First-principles data

1. Ca2Fe7O11 in C2/m, (20-5) surface: r2SCAN+U+rVV10 surface energy per unit area 1.39 J m-2
2. tetragonal Ta2Se in P4/nmm, #129: r2SCAN meta-GGA formation energy -0.53 eV per atom
3. α-strontium metatantalate: the study of doping limits (r2SCAN, against HSE06's band edges) p-type doping limit relative to the valence band maximum 1.56 eV, n-type dopability limit below the conduction-band minimum (CBM) -0.51 eV
4. orthorhombic ScMoB4 in Immm, #71: DFT (PBEsol) volumetric mass density 5.70 g/cm^3, E_hull (compound itself excluded from the hull) 26 meV/atom, DOS(EF) 0.30 per eV per atom
5. rhombohedral Ca2Pt3O8 in R-3m, #166, (0001) slab: r2SCAN meta-GGA surface energy per unit area 0.95 J m-2
6. monoclinic CaV2O6 (calcium metavanadate) in C2/m, #12: r2SCAN meta-GGA ion-clamped dielectric constant (r²SCAN) 3.74
7. cubic ZnBe3Te4 in P-43m, #215: r2SCAN+rVV10 V/N 23.9 Å3/atom
8. cubic ordered AcHg0.5Zn0.5 in Fm-3m, #225, (110) slab: RPBE H adsorption energy (RPBE) -0.304 eV, adsorption energy of CO calculated with the RPBE functional -0.75 eV, DFT-RPBE adsorption energy of atomic hydrogen minus that of CO 0.45 eV
9. tetragonal BaYCuFeO5 in P4mm, #99: r2SCAN meta-GGA K0 125 GPa
10. tetragonal HgIn2Se4 (mercury indium selenide) in I-4, #82: r2SCAN+rVV10 V/N 28.6 Å3/atom; vs lab value: volume 28.00 Å³/atom (diffraction)
11. cubic Fe10AlB3 in Fm-3m, #225, (111) slab: RPBE O adsorption energy (RPBE) -0.74 eV
12. tetragonal Tl2CdSnTe4 in I-42m, #121, (110) slab: the study of adsorption in HSE06+D4 (starting from r2SCAN+rVV10's structures) CO adsorption energy (HSE06+D4) -0.24 eV
13. monoclinic BaMg11Ag in C2/m, #12: r2SCAN meta-GGA V/N 24.5 Å3/atom
14. rhombohedral La3YO6 in R-3, #148, As interstitial (As_{i}): r2SCAN, against HSE06's band edges EC − ED 2.45 eV, defect acceptor level above the valence band edge 2.94 eV, distance of the deepest charge transition level from the closer band edge 2.51 eV
15. hexagonal Ta3GaC2 in P63/mmc, #194: r2SCANh calculated energy band gap 0.00 eV
16. CdSbP in Pna21: r2SCAN+rVV10 G 22 GPa, E-modulus 56 GPa
17. rhombohedral TlBiSe2 (thallium bismuth diselenide) in R-3m, #166, neutral Se vacancy (V_{Se}), Se-rich conditions: r2SCANh formation energy 2.09 eV
18. monoclinic Cd3Ta2O8 in C2/c, #15: r2SCAN meta-GGA V/N 13.8 Å3/atom
19. RuW7S16 in Cm, no spin: HSE06+D3 formation energy -0.78 eV per atom
20. TlAgTe in Pnma: DD-RSH-CAM with spin-orbit coupling calculated energy band gap 0.84 eV
21. cubic Al32SbN31 in P-43m, #215: r2SCAN meta-GGA G 122 GPa, E-modulus 304 GPa
22. orthorhombic Rh2Zn2B in Cmcm, #63, (010) slab: r2SCAN meta-GGA surface energy per unit area 1.29 J m-2
23. orthorhombic Y2Pt in Pnma, #62, (210) slab: r2SCAN meta-GGA adsorption energy of the undissociated CH4 molecule with the r²SCAN meta-GGA -0.24 eV
24. anti-K2NiF4-type Ba4As2O: HSE06 hybrid DFT calculated energy band gap 1.23 eV